DFT (PBE) predicts that MnP-type NiSi (001) (space group No. 62) (14.1 Å thick film) has a mean nearest-neighbor separation of 2.286 Å, a slab thickness between the outermost nuclei of 12.73 Å and a closest atom–atom distance of 2.260 Å. DFT (PBE) gives YScN2 (110) (space group No. 123) (4.7 Å thick film) an electron affinity of 2.4 eV. DFT (PBE) predicts that ordered Ta0.5Nb0.5W (001) (space group No. 15) (6.9 Å thick film) has a mean nearest-neighbor separation of 2.739 Å, a slab thickness between the outermost nuclei of 4.658 Å and a closest atom–atom distance of 2.701 Å. r2SCAN meta-GGA predicts that ZrS2 (space group No. 29) has a directionally averaged hole effective mass (harmonic mean) of 0.438 m_0. r2SCAN meta-GGA gives PtAu (space group No. 123) a mixing energy relative to Pt and Au in the Fm-3m structure of 79.52 meV per atom. PBE0@PBE gives Na_Li (site 1 of 2) in beta-Li3PO4 (space group No. 31) (1-in-12 replacement) a theoretical max. energy gap near E_F of 8.287 eV and a theoretical energy gap between occupied and unoccupied states of 8.287 eV. When undoped Li3PO4 (Pnma) is measured, the optical gap is 8.16 eV (single crystal, 293 K, optical absorption edge at K = 100 cm-1). r2SCAN meta-GGA gives Sn2PbSi (11-20) (space group No. 160) (4.5 Å thick film) a workfunction of 4.3 eV. DFT (PBEsol) predicts that AuIn4 (100) (space group No. 12) (12.3 Å thick film) has a surface energy per unit area of 0.5 J/m2.